{"formula": "monoclinic ordered Sc0.75In0.25N", "sg": "P21/m", "case": "-1.5% strain applied along the [100] axis", "xc": "r2SCAN meta-GGA", "longest In–neighbour distance in the first coordination sphere [angstrom]": 2.325, "average strain perpendicular to the loading direction [%]": 0.329}
{"formula": "hafnium disulfide", "case": "free-standing 2D crystal, biaxially strained in plane by +1.5%", "xc": "DFT (PBEsol)", "calculated band gap [eV]": 1.28}
{"formula": "orthorhombic Ti2WHfO8", "sg": "Pmmm", "xc": "SCAN", "remark": "doubtful: it includes the strain energy of another functional's geometry", "E_f [eV per atom]": -3.07}
{"formula": "ZrNbO4", "sg": "P4/mmm", "xc": "PBE+D3(BJ)-ATM", "calculated band gap [eV]": 0.00}
{"formula": "beta-antimony trioxide", "case": "+1% (010) biaxial strain", "xc": "DFT (PBEsol)", "electron effective mass m* [mₑ]": 0.54}
{"formula": "trigonal Ca3SiSe", "sg": "P3m1", "xc": "WC", "cell volume per atom [Å^3/atom]": 27.8}
{"formula": "Sb4S3SeTe2", "case": "free-standing 2D crystal", "xc": "DFT (PBEsol)", "remark": "doubtful", "electron affinity [eV]": 4.57}
{"formula": "tetragonal calcium magnesium silicide", "sg": "P4/nmm", "expt.": "CaMgSi (Pnma): volume = 22.93 Å³/atom (296 K, diffraction)", "xc": "DFT (PBEsol)", "cell volume per atom [Å^3/atom]": 22.8}
{"formula": "Fe7Pt8Pd", "sg": "Cmmm", "xc": "EAM (force field)", "bulk modulus [GPa]": 225}
{"formula": "tetragonal BaTiO3", "sg": "P4mm", "xc": "PET-MAD-S 1.6 (machine-learned potential)", "lowest optical-branch frequency at the BZ center (negative for an imaginary mode) [cm-1]": -151.0}
{"formula": "PtSSe", "sg": "P-1", "case": "P-1 order with 54% unlike pairs", "xc": "DFT (PBE)", "remark": "doubtful: it includes the strain energy of another functional's geometry", "E_f [eV per atom]": -0.33}
{"formula": "NbMoV2O8", "sg": "Pmmm", "case": "-0.8% biaxial strain in the (001) plane", "xc": "DFT (PBE)", "calculated band gap [eV]": 0.00}
{"formula": "Al2BP3", "sg": "P3m1", "xc": "DFT (PBEsol)", "cell volume per atom [Å^3/atom]": 17.5}
{"formula": "W4GeSi7", "sg": "Pm", "case": "-0.8% biaxial strain in the (001) plane", "xc": "DFT (PBE)", "N(E) within ~0.4 eV of E_F [states/eV per atom]": 0.148, "strain energy per atom [meV per atom]": 3.053, "average in-plane stress (σ_xx + σ_yy)/2 (tensile > 0) [GPa]": -4.352}
{"formula": "trigonal ordered Ga0.5Al0.5As", "sg": "P3m1", "xc": "rSCAN", "calculated band gap [eV]": 1.20}
{"formula": "BaAl2HfO6", "sg": "P4/mmm", "case": "at 5 GPa", "xc": "revTPSS", "electron effective mass m* [mₑ]": 0.51}